DFT results

crystal  space group  system  functional  remark  result  experimental value
BaSrMnTeO6  F-43m  -  hybrid DFT (HSE06)  not the ground state  density 6.210 g/cm³; mean nearest-neighbour distance 2.134 angstrom; a 8.136 angstrom; mean interatomic distance between barium and its 12 nearest neighbouring atoms 2.879 angstrom; mean interatomic distance between strontium and its 12 nearest neighbouring atoms 2.879 angstrom  -
gamma-iron disilicide  -  +2.4% biaxial strain in the (001) plane  PET-OMat-S (machine-learned potential)  -  strain-induced change in total energy 7.564 meV per atom; average in-plane normal stress (+ tensile, − compressive) 4.593 GPa  -
rhombohedral intermetallic Zr2VW  R-3m  -  DFT (LDA)  -  average DOS within approximately ±0.4 eV of the Fermi level 1.567 states/eV per atom; largest local magnetic moment (spin contribution) 1.514 μ_B  -
monoclinic ZrPt3S3Se5  Pm  -  DFT (LDA)  -  calculated bandgap energy 0.16 eV  -
trigonal AuGeP  P3m1  -  PET-OMat-S (machine-learned potential)  -  formation energy 0.09 eV/atom  -
tetragonal KBaSF  P4/nmm  -  r2SCAN+D4  -  lowest zone-center optical phonon frequency (negative if imaginary) 49.25 1/cm; mean clamped-ion dielectric constant 3.404; static refractive index n(0) averaged over directions 1.845; refractive index difference ne − no -0.063  -
9R-barium ruthenate  -  -3.6% uniaxial strain along [11-20]  hybrid DFT (HSE06)  -  strain-induced change in total energy 8.262 meV per atom; uniaxial stress (tension positive) -5.165 GPa  -
trigonal titanium tantalum vanadium carbide (TiTa2V3C3)  P3m1  -  PET-OMat-S (machine-learned potential)  without LO-TO splitting  ω_max(Γ) 637 1/cm  -
tetragonal intermetallic VIr2Zn  P4/mmm  +2% biaxial strain in the (001) plane  DFT (r2SCAN)  -  relative change in the (001) interplanar spacing -2.641 %  -
rhombohedral potassium hydrogen sulfide (KHS)  R3m  -  HSE06+BSE  -  binding energy of the first direct exciton 0.742 eV; lowest dipole-allowed exciton energy 3.651 eV; 589 nm refractive index with excitonic contributions included 1.929  -
AgCuAl2  I-4m2  -  PET-OMat-S (machine-learned potential)  without LO-TO splitting  ω_max(Γ) 300 1/cm  -
dolomite-type BaB2SnO6  -  -0.5% biaxial strain in the (0001) plane  r2SCAN+SOC  -  mean atomic volume 12.9 Å³/atom  -
monoclinic Mg6Te5S  Pm  -  DFT (r2SCAN)  -  mean atomic volume 31.7 Å³/atom  -
cubic aluminum antimonide  -  -2.4% biaxial strain in the (001) plane  DFT (r2SCAN)  -  lowest zone-center optical phonon frequency (negative if imaginary) 322.7 1/cm; average κL at 300 K 56.80 W m-1 K-1; κph(300 K) perpendicular to the c axis 55.00 W m-1 K-1; κL along the c axis at 300 K 60.38 W m-1 K-1; direction-averaged lattice contribution to the thermal conductivity at 300 K with every element isotopically pure 58.74 W m-1 K-1  unstrained AlSb (F-43m): thermal conductivity = 0.57 W/(cm K) (300 K, lattice part), thermal conductivity = 57 W/(m K) (300 K, handbook value); unstrained AlSb (zincblende, F-43m): thermal conductivity = 57 W/(m K) (298 K)
trigonal Ti3SSe3Te2  P3m1  -  BEEF-vdW  -  mean atomic volume 25.1 Å³/atom  -
monoclinic cesium tin cadmium telluride (Cs2SnCd2Te4)  C2/m  on the lattice of Rb2SnCd2Te4  DFT (r2SCAN)  -  lowest zone-center optical phonon frequency (negative if imaginary) 34.59 1/cm; mean clamped-ion dielectric constant 7.342; static refractive index n(0) averaged over directions 2.710  -
tetragonal intermetallic Ir3Rh  P4/mmm  -  hybrid DFT (HSE06)  -  average DOS within approximately ±0.2 eV of the Fermi level 0.757 states/eV per atom; average vF 7.119 10⁵ m/s  -
tetragonal intermetallic Ca4La4IrRu  I4/mmm  -1% biaxial strain in the (001) plane  r2SCAN+SOC  -  average DOS within approximately ±0.2 eV of the Fermi level 0.838 states/eV per atom  -
monoclinic sodium indium oxide (Na5InO4)  C2/m  -  vdW-DF-cx  -  mean atomic volume 15.8 Å³/atom  -
Y3SbTe2  Immm  -  DFT (LDA)  -  mean atomic volume 27.6 Å³/atom  -
Cd2SnGeAs4  I-42m  -  r2SCAN+SOC  -  calculated bandgap energy 0.00 eV  -
2H-tin disulfide  P-3m1  +2.4% uniaxial strain along [11-20], other dimensions held  r2SCAN+D3(BJ)  without LO-TO splitting  ω_max(Γ) 337 1/cm  unstrained SnS2 (P-3m1): highest zone-centre phonon = 339 cm⁻¹ (single crystal, room-temperature far-infrared reflectivity)
tetragonal Ag3GeS4  I-42m  -  hybrid DFT (HSE06)  -  average DOS within approximately ±0.2 eV of the Fermi level 0.695 states/eV per atom; GH 13.60 GPa; Young's modulus E in the Hill approximation 37.82 GPa; stiffness matrix element C11 66.47 GPa; stiffness matrix element C12 56.36 GPa; stiffness matrix element C13 50.09 GPa  -
rhombohedral cadmium hafnate (CdHfO3)  R-3  -  DFT-PBEsol  without LO-TO splitting  ω_max(Γ) 640 1/cm  -
TiMnRhGe  F-43m  +0.8% biaxial strain in the (001) plane  MACE-MPA-0 (machine-learned potential)  -  lowest zone-center optical phonon frequency (negative if imaginary) 183.9 1/cm  -
La2CuAuZn4Ge2  Amm2  -  HISS  -  mean atomic volume 19.7 Å³/atom  -
orthorhombic BaAu2GeSe4  I222  on the lattice of BaAu2SiSe4  DFT (LDA)  -  calculated min. direct gap 0.530 eV  -
Ba3Sc2ZrS5O4  P1  -  DFT (r2SCAN)  -  mean interatomic distance between sulfur and its 2 nearest neighbouring atoms 2.525 angstrom  -
Ge6Se2Te3S  C2  -  DFT-PBEsol  without LO-TO splitting  ω_max(Γ) 222 1/cm  -
LuAlBr6  C2  -  DFT (LDA)  -  hole effective mass (harmonic mean over directions) 1.347 m_0  -
Ruddlesden-Popper K3Zn2F7  -  +0.8% biaxial strain in the (100) plane  DFT (r2SCAN)  -  lowest zone-center optical phonon frequency (negative if imaginary) 64.76 1/cm; mean clamped-ion dielectric constant 2.158; static refractive index n(0) averaged over directions 1.469  -
tetragonal Ga3BP4  P-4m2  -  rSCAN  -  mean atomic volume 17.9 Å³/atom  -